First-principles data

Ca$_{2}$ZnGe$_{3}$ [No. 191] by DFT (r2SCAN) → formation energy -0.5 eV/atom
defect chalcopyrite ZnGa$_{2}$S$_{4}$ [No. 82] by DFT (r2SCAN) → formation energy -0.9 eV/atom
LuCoGe [No. 62] by DFT (r2SCAN) → formation energy -0.6 eV/atom
columbite MgNb$_{2}$O$_{6}$ by hybrid DFT (HSE06) → formation energy -2.8 eV/atom [measured: formation enthalpy = -2576 kJ/mol, or -2.966 eV/atom (powder, DSC heat of reaction of MgO with Nb2O5)]
Nb3O [R-3c] by DFT (r2SCAN) → formation energy -1.0 eV/atom
AgScS$_{2}$ [No. 164] by DFT (r2SCAN) → formation energy -1.4 eV/atom
Sr$_{2}$CaWO$_{6}$ [No. 59] by r2SCANh → formation energy -3.0 eV/atom
TlBaVO4 [Pnma] by DFT (r2SCAN) → formation energy -2.6 eV/atom
Sc$_{5}$Ga$_{2}$Bi$_{2}$ [No. 64] by DFT-PBEsol → formation energy -0.7 eV/atom
lithium copper vanadium oxide (LiCuV2O6) [R3] by r2SCAN+U → formation energy -2.1 eV/atom
Sr$_{3}$CoSb$_{2}$O$_{9}$ [No. 12] by r2SCAN+U+rVV10 → formation energy -2.4 eV/atom
Gd$_{3}$YO$_{6}$ [No. 148] by DFT (r2SCAN) → formation energy -3.8 eV/atom
CaP [Fm-3m] by DFT (r2SCAN) → formation energy -0.8 eV/atom
ScTi2N3 [I4/mmm] by DFT (r2SCAN) → formation energy -2.0 eV/atom
Sr(OH)$_{2}$ [No. 62] by HSE06+D3 → formation energy -2.0 eV/atom [measured: formation enthalpy = -959 kJ/mol (298 K)]
CaPt [Cmcm] by DFT (r2SCAN) → formation energy -0.9 eV/atom